Calculated properties

crystal; space group; system; theory; remark; result; experiment
MoPt₃Cu₂; P4/mmm, no. 123; +0.5% biaxial strain in the (001) plane; r2SCAN; -; theoretical electronic band gap 0.00 eV; -
W₂VS₅Te; P3m1, no. 156; -; r2SCAN+D3(BJ)+SOC; -; "density of states within about 0.2 eV of the Fermi energy 0.162 states/eV per atom; maximum local spin moment 0.981 Bohr magnetons; largest single-atom μ_orb (magnitude) 0.004 Bohr magnetons"; -
CaFeBi2O6; R3; -; r2SCAN; -; mean atomic volume 13.2 Å^3/atom; -
TiCo₄Ge₃; I4/mmm, no. 139; +2.4% biaxial strain in the (001) plane; PET-OMat-S (machine-learned potential); -; mean atomic volume 12.6 Å^3/atom; -
K₂CuCoH₆; P3̄m1, no. 164; -; PBEsol; -; "isotropic shear modulus μ (Hill approximation) 16.82 GPa; Young's modulus (Voigt–Reuss–Hill average) 42.48 GPa; elastic tensor component C11 46.24 GPa; elastic tensor component C12 14.67 GPa; elastic tensor component C13 1.58 GPa"; -
rubidium calcium hydride (RbCaH₃); Pm3̄m, no. 221; -; r2SCAN; -; theoretical Eg^dir 3.766 eV; -
zinc-blende cadmium(II) sulfide; -; -; Stillinger-Weber (force field); -; mean atomic volume 24.8 Å^3/atom; volume 24.81 Å³/atom (diffraction)
Fe₃GaN; Cmcm, no. 63; +1.5% biaxial strain in the (001) plane; PBEsol; -; "density of states within about 0.2 eV of the Fermi energy 0.851 states/eV per atom; spin polarisation near the Fermi level -55.34 %; maximum local spin moment 1.804 Bohr magnetons; strain-induced change in total energy 4.378 meV/atom; avg. in-plane stress (+ = tension) 4.304 GPa"; -
Ti2GeN; P63/mmc; -; LAK; doubtful: it includes the strain energy of another functional's geometry; E_f -1.15 eV/atom; -
magnetite (Fe3O4); Fd-3m; +1.5% shear strain between [110] and [001]; r2SCAN; -; total magnetic moment per atom 0.57 μ_B/atom; unstrained Fe3O4 (magnetite, Fd-3m): saturation moment per atom 0.581 μB
CsNaO₈BrCl; R3m, no. 160; -; GW (G₀W₀@PBEsol); -; "theoretical Eg^dir 7.514 eV; median optical transition energy E_med 15.66 eV"; -
Ta₆Co₅Cu; Immm, no. 71; -; r2SCAN; -; total magnetic moment per atom 0.77 μ_B/atom; -
La2PAs; P4/mmm; -; PBEsol; -; "elastic tensor component C33 175.8 GPa; elastic tensor component C44 30.51 GPa; Hill-averaged Poisson ratio 0.252; longitudinal acoustic velocity (polycrystalline average) 4.816 km s⁻¹; transverse sound velocity vt of the polycrystalline aggregate 2.773 km s⁻¹; Debye temperature (elastic) 303.4 K"; -
Ca4Au3Sb; I4/mmm; -; HSE06; -; "elastic tensor component C33 78.22 GPa; elastic tensor component C44 24.62 GPa; Hill-averaged Poisson ratio 0.281; longitudinal acoustic velocity (polycrystalline average) 3.352 km s⁻¹; transverse sound velocity vt of the polycrystalline aggregate 1.849 km s⁻¹; Debye temperature (elastic) 208.9 K"; -
Pd₉AuSn₂; P4/mmm, no. 123; -; r2SCAN+SOC; -; density of states within about 0.4 eV of the Fermi energy 0.704 states/eV per atom; -
C₁₂H₁₂N₂Te₂; P1̄, no. 2; at 4 GPa; TASK; -; directional harmonic mean hole mass ⟨1/mh*⟩⁻¹ 0.841 m₀; -
C3H12AlN; R3m; -; LDA; -; electron effective mass m* 1.40 m₀; -
LaAg4Al2; I4/mmm; -; MACE-MPA-0 (machine-learned potential); -; bulk modulus B 79 GPa; -
Cr₂NiAu; P4/mmm, no. 123; -; SCAN+rVV10; doubtful: it includes the strain energy of another functional's geometry; E_f 0.02 eV/atom; -
Pd₆NiBi; P4/mmm, no. 123; -1% uniaxial strain along [001]; r2SCAN; -; total magnetic moment per atom 0.24 μ_B/atom; -
Hf3GeO8; I-42m; -; HISS+SOC; -; bulk modulus B 244 GPa; -
In₃PAsSb; Pm, no. 6; -3.6% uniaxial strain along [100]; HSE06; -; "theoretical Eg^dir 0.273 eV; median optical transition energy E_med 3.867 eV"; -
LaLiCu₂Ni₂; P3̄m1, no. 164; -; PET-OMat-S (machine-learned potential); -; lowest optical-branch frequency at the BZ center (negative for an imaginary mode) 76.58 1/cm; -
hafnium triselenide (HfSe₃); P2₁/m, no. 11; +1% uniaxial strain along [100]; rev-vdW-DF2; -; mean atomic volume 23.6 Å^3/atom; -
C₆H₄BrNO; P2₁, no. 4; at 2 GPa; HSE06+D3; -; "a-axis lattice constant 6.507 Å; lattice parameter b 3.843 Å; unit-cell edge length c 11.63 Å; theoretical density 2.207 g cm⁻³; mean nearest-neighbour distance 1.210 Å; minimum distance from C to its nearest neighbors 1.078 Å"; C6H4BrNO (P21): a = 6.436, b = 3.837, c = 12.878 Å (single crystal, 100 K, single-crystal diffraction, on the paper's own axes)
AuCuIn₂Pb₄; P3m1, no. 156; -; r2SCAN; doubtful; density of states within about 0.2 eV of the Fermi energy 0.396 states/eV per atom; -
Na3Ba3As2Bi; P-62m; at 4.5 GPa; SCAN; -; directional harmonic mean hole mass ⟨1/mh*⟩⁻¹ 0.267 m₀; -
ZrS3; Cmcm; -; rMS-RPBEl; -; theoretical electronic band gap 1.25 eV; ZrS3 (monoclinic, P21/m): optical gap 2.17 eV (single crystal, optical transmission)
magnesium metasilicate post-perovskite; -; +2.4% uniaxial strain along [100], other dimensions held; CHGNet 0.3.0 (machine-learned potential); -; "strain-induced change in total energy 5.433 meV/atom; longitudinal stress in uniaxial tension (+) or compression (−) 9.035 GPa"; -
RhNi₃Al₄; P4/mmm, no. 123; -; r2SCAN+SOC; -; density of states within about 0.2 eV of the Fermi energy 0.493 states/eV per atom; -
Mg₂Hg₂S₃Te; R3m, no. 160; -; PBEsol; -; mean atomic volume 26.4 Å^3/atom; -
CrIr3; Cmcm; -; PBEsol; -; mean atomic volume 13.3 Å^3/atom; -